Within GGA-PBEsol, B2BiFeO6 in R-3, #148 (on the lattice of YFeB2O6) is found to have a net magnetic moment μ of 0.5 μ_B/atom.
Within r²SCAN, Li2NiO2 in R-3m, #166 is found to have a net magnetic moment μ of 0.4 μ_B/atom.
F6FeV in R-3, #148 (-1% biaxial strain in the (0001) plane) was studied in optB88-vdW, where its net magnetic moment μ equals 0.4 μ_B/atom.
As2Cu3O8 in P-1, #2 was studied in vdW-DF-cx (remark: not the ground state), where its net magnetic moment μ equals 0.1 μ_B/atom.
Within GGA-PBEsol, MnCoB in Ima2 is found to have a net magnetic moment μ of 0.7 μ_B/atom.
Within SCAN, PbSb2O6-type MnO6Sb2 is found to have a net magnetic moment μ of 0.6 μ_B/atom. When MnO6Sb2 (P-31m) is measured, the saturation moment per atom is 0.5444 μB (powder, in a saturating field, 2.4 K, pulsed-field magnetisation up to 25 T).
NiSiTi2 in P4/mmm, #123 (on the lattice of V2NiSi) was studied in r²SCAN, where its net magnetic moment μ equals 0.0 μ_B/atom.
Within GGA-PBEsol, Gd3CoSn in Pm-3m is found to have a net magnetic moment μ of 4.3 μ_B/atom.
orthorhombic CuGeO3 (-1% biaxial strain in the (001) plane) was studied in r²SCAN+rVV10 (remark: not the ground state), where its net magnetic moment μ equals 0.2 μ_B/atom.
CoMnTe in F-43m, #216 (+1.5% uniaxial strain along [111]) was studied in TPSS, where its net magnetic moment μ equals 1.3 μ_B/atom.
Within r²SCAN+rVV10, Ti3Te4 in R-3m is found to have a net magnetic moment μ of 0.6 μ_B/atom.
Within MS1, Br6IrMn in R-3, #148 is found to have a net magnetic moment μ of 0.0 μ_B/atom.